Simulation summary

TiNbMo<sub>2</sub> intermetallic (space group #44) by MACE-MPA-0 (machine-learned potential) -> Voigt–Reuss–Hill shear modulus 65.24 GPa, E<sub>VRH</sub> 177.1 GPa, Poisson's ratio ν<sub>H</sub> in the Hill approximation 0.358, polycrystalline longitudinal elastic wave velocity v<sub>l</sub> 5.910 km/s, shear sound speed (polycrystalline) 2.782 km/s, Debye temperature Θ<sub>D</sub> from the average sound velocity 367.0 K
tantalum platinum sulfide (TaPt<sub>3</sub>S<sub>8</sub>), ultrathin sheet by PET-OMAD-S (machine-learned potential) (remark: doubtful: the cell and its end members may not have kept one structure) -> mixing enthalpy ΔH<sub>mix</sub> with respect to TaS<sub>2</sub> and PtS<sub>2</sub> in the same 2D structure 81.74 meV/atom
niobium molybdenum tin sulfide (NbMo<sub>2</sub>SnS<sub>8</sub>) (space group #187), neutral molybdenum vacancy, 36-atom cell by PBE+D3(BJ) -> average nearest-neighbor outward relaxation at the defect site 0.187 Å, largest displacement of a host atom 0.469 Å
Pb2SnSe3 (space group I4/mmm) by r2SCAN+rVV10 (remark: doubtful: the gap is so narrow that the bands may be crossed or inverted) -> computed lowest direct bandgap 0.141 eV; vs lab value: Pb2SnSe3 (alloy, Fm-3m): band gap = 0.1 eV (film, doped, 2 K, infrared Landau-level magneto-spectroscopy)
Pt<sub>4</sub>Ag<sub>4</sub>MgPb<sub>3</sub> intermetallic (space group #25) by LAK (remark: doubtful: it includes the strain energy of another functional's geometry) -> formation energy referenced to the Imma phases of PtAgPb and PtAgMg 12.71 meV/atom
copper arsenide (Cu<sub>2</sub>As) (space group #129), (001) surface, 11.9 Å film by PBEsol+D3(BJ) -> near-Fermi-level density of states (DOS, window half-width ≈ 0.2 eV) 0.419 states/eV per atom
ordered Al<sub>0.75</sub>Ga<sub>0.25</sub>P (space group #215) by SCAN -> formation energy referenced to the F-43m phases of GaP and AlP 1.915 meV/atom
Ge2MoSi2Ta (space group C2/m, #12), (100) facet, 8.1 Å thick layer by PBEsol -> nearest-neighbor distance averaged over all atoms 2.584 Å, z<sub>max</sub> − z<sub>min</sub> of the slab's atomic positions 6.729 Å, smallest interatomic separation 2.516 Å